Ir2Si3Ge (Pm) | PET-OMat-S (machine-learned potential) | incompressibility 158 GPa
Sr2Pt2Sn (No. 71) | SCAN (remark: doubtful: it includes the strain energy of another functional's geometry) | formation energy -1.00 eV/atom
Ti2NiH2 (I4/mmm) | MS-PBEl | volume 9.7 Å³ per atom
infinite-layer SrCuO2 (P4/mmm) | PET-OMAD-S (machine-learned potential) (remark: without LO-TO splitting) | highest-frequency Γ mode without LO–TO splitting 507 cm-1; vs experiment: SrCuO2 (Cmcm): highest zone-centre phonon 580 cm⁻¹ (single crystal, polarized far-infrared reflectivity fit)
Mg2Zn4S2TeSe3 (No. 5) | r2SCAN meta-GGA | static dielectric constant 8.6
HfV3S6 (No. 148) | DFT (PBEsol) | GH 39.25 GPa | VRH Young's modulus 96.88 GPa | elastic stiffness c11 94.89 GPa | elastic stiffness c12 30.35 GPa | elastic stiffness c13 41.21 GPa | elastic stiffness c33 146.3 GPa
Sn2PbSi5 (P-42m), -2.25% uniaxial strain along [001] | HSE06 hybrid DFT | theoretical Eg (direct) 0.334 eV | energy relative to the unstrained structure 3.429 meV atom⁻¹ | uniaxial stress (tension positive) -1.856 GPa
delafossite CuInO2, under +2.4% shear between [0001] and [1-100] | DFT (PBEsol) | energy relative to the unstrained structure 0.438 meV atom⁻¹ | shear stress τ 0.429 GPa
Cu2InGaS4 (I-4) | PET-OMat-S (machine-learned potential) | volume 20.4 Å³ per atom
Ag2SbAlSe4 (No. 82) | PET-OMat-S (machine-learned potential) | formation energy -0.34 eV/atom
AuS2Br (No. 20) | DSH | theoretical energy gap 1.92 eV
velikite (Cu2HgSnS4) | DFT (PBEsol) (remark: without LO-TO splitting) | highest-frequency Γ mode without LO–TO splitting 337 cm-1
LaRhSi2 (No. 166) | r2SCAN meta-GGA | theoretical energy gap 0.00 eV; vs experiment: LaRhSi2 (oC16 (CeNiSi2 type), Cmcm): band gap 0 eV (a metal, no gap)
MgY2F8 (No. 12) | B3LYP | lowest zone-centre optic mode frequency (negative when imaginary) 111.0 cm-1
ordered Ti0.8Zr0.2SSe (No. 156), cell parameters taken from Hf4ZrS5Se5 | MS-PBEl (remark: doubtful: the gap is so narrow that the bands may be crossed or inverted) | theoretical energy gap 0.12 eV
ordered Mg0.5Cd0.25Zn0.25O (No. 121), +1.6% (001) biaxial strain | DFT (PBEsol) | static dielectric constant 8.2